Calculated properties

## Hf2Au2In [P42/mnm]
PBEsol results
bulk modulus B0: 148 GPa

## Hf4NbN4 [I4/m]
r2SCAN results
density of states within about 0.2 eV of the Fermi energy: 0.298 states/eV per atom

## Y2AsSb, (11-20) film, about 8 Å thick (on the ordered crystal's own axes), with La for the outermost Y
HSE06 results
work function: 2.96 eV

## SnGe2 [I-4m2]
rev-vdW-DF2 results
density of states within about 0.4 eV of the Fermi energy: 0.077 states/eV per atom

## Sc3ZnAl3Ge2 [P31m], Sn substituting for Ge, 1 in 6
SCAN+rVV10 results
remark: doubtful: it includes the strain energy of another functional's geometry
energy of substitution: 0.66 eV

## Mg4FePt5Pd4 [C2/m], close pair
r2SCAN results
minimum distance between the two iron atoms: 2.574 Å

## La3AuAg3(100) surface [Imm2], 5.6 Å thick layer
vdW-DF-cx results
density of states within about 0.2 eV of the Fermi energy: 0.861 states/eV per atom

## ordered Si0.5Ge0.3Sn0.2 [Imm2], V_Ge (q = 0) (site 3 of 3), supercell size: 30 atoms, reference: pure elements
HSE06 results
remark: doubtful: it includes the strain energy of another functional's geometry
defect formation enthalpy ΔHf: 3.82 eV

## Al2Si2S5O [Cm]
Hartree-Fock results
polycrystalline shear wave velocity: 4.593 km/s
elastic Debye temperature θD: 577.5 K

## Sr3GaSb3 [P21/c]
r2SCAN+D3(BJ)-ATM results
formation energy from the elements: -1.07 eV atom⁻¹

## V3N2(0001) surface [R-3c], 9.4 Å thick layer
LDA results
work function: 5.39 eV

## bismuth oxytelluride [I4/mmm], Pt_Bi, site fraction 1/10
PBEsol results
density of states within about 0.4 eV of the Fermi energy: 0.303 states/eV per atom

## Pb2Sn2SSe3 [C2/m]
PBE0 results
remark: doubtful: the run may have ended in a false, metastable or unconverged electronic or spin state
calculated Eg: 0.24 eV

## B19 TiPt(110) surface [Pmma], 8.2 Å thick layer
r2SCAN results
average nearest-neighbour interatomic distance: 2.550 Å
slab thickness between the outermost nuclei: 6.908 Å
shortest interatomic contact: 2.456 Å

## B6As5Sb [Pm], Al_B (site 6 of 6), site fraction 1/24
HSE06 results
energy of substitution: 0.59 eV

## Ti2GaC MAX phase [P63/mmc], N_C, site fraction 1/8
AM05 results
remark: doubtful: it includes the strain energy of another functional's geometry
energy of substitution: -2.20 eV

## Ba2Pt4NiGe3 [P-4m2], V_Ge (q = 0) (5-fold site), cell size N_atoms = 30
HSE06 results
density of states within about 0.4 eV of the Fermi energy: 0.490 states/eV per atom

## SrMg2Pd [Cmcm]
r2SCAN results
remark: doubtful: the k-mesh, or the interpolation on it, may be too coarse
lattice constant a: 4.360 Å
length of lattice vector b: 11.37 Å
c lattice constant: 8.192 Å
experiment: a = 4.364 Å (single crystal, single-crystal X-ray diffraction, on the paper's own axes)

## Al5InPAs5 [R3]
PET-OMAD-S+D3(BJ) (machine-learned potential) results
Voigt–Reuss–Hill shear modulus: 33.82 GPa
Hill-averaged Young's modulus: 87.79 GPa
elastic tensor component C11: 121.2 GPa
elastic tensor component C12: 55.20 GPa
elastic tensor component C13: 38.87 GPa
elastic tensor component C33: 143.3 GPa

## CsUAgSe3(110) surface [Cmcm], 4.0 Å thick layer
PBEsol results
surface formation energy: 0.60 J m⁻²

## Pt5PdCu4 [P4/mmm], (110) surface, 3.9 Å film
r2SCAN results
work function: 5.37 eV

## Pd4Au4Bi [I4/mmm], (100) surface, 8.7 Å film
PBEsol results
work function: 4.79 eV

## MnNiGe(001) surface [Pnma], 3.5 Å thick layer
HSE06 results
remark: doubtful: it includes the strain energy of another functional's geometry
surface formation energy: 1.23 J m⁻²

## Ti5VGa6 [Immm], Vac_Ga (q = 0) (next to 4 Ga, 6 Ti and 2 V), cell size N_atoms = 36
r2SCAN results
mean radial displacement of the defect's first coordination shell (positive outward): -0.037 Å
maximum change in position of a host atom: 0.091 Å